DFT results

Formula, Symmetry, System, Theory, Result, experiment
RbBaBr3, No. 161, -, r2SCAN+rVV10, theoretical density 3.53 g/cm3; energy relative to the most stable decomposition products 84 meV atom⁻¹; atomisation energy per atom 3.75 eV per atom, -
NaAlS2, No. 166, -, r2SCAN, theoretical density 2.65 g/cm3; energy relative to the most stable decomposition products 41 meV atom⁻¹; atomisation energy per atom 4.02 eV per atom, -
SrTh2N2F4, No. 139, temperature: 300, PBEsol, "maximum directional κ_lat at room temperature from the phonon BTE with PBEsol force constants 7.94 W/mK; smallest eigenvalue of κ_lat (PBEsol, phonon BTE, T = 300 K) 2.41 W/mK; lattice thermal conductivity anisotropy κ_max/κ_min at room temperature (PBEsol, BTE) 3.30; orientation-averaged κ_ph at room temperature with all elements monoisotopic, from PBEsol Boltzmann transport 6.10 W/mK; mean frequency-normalised phonon broadening at room temperature from Boltzmann transport with the PBEsol functional 3.1 %; fraction of lattice thermal conductivity due to wave-like tunneling at room temperature from the Boltzmann transport equation with PBEsol 6 %", -
CrVO4-type gallium phosphate, -, -, HSE06, theoretical minimum direct energy gap 5.67 eV, GaPO4 (P3121): band gap 7.1 eV
Heusler Ru2VGa, -, -, r2SCAN, ΔH_f -0.55 eV per atom, -
K2NaBi, No. 225, -, HSE06, theoretical bandgap 0.17 eV, -
Heusler LuNi2Sn, No. 225, -, r2SCAN, ΔH_f -0.48 eV per atom, -
Fr2NaYF6, No. 225, -, HSE06, low-frequency dielectric constant 8.8, -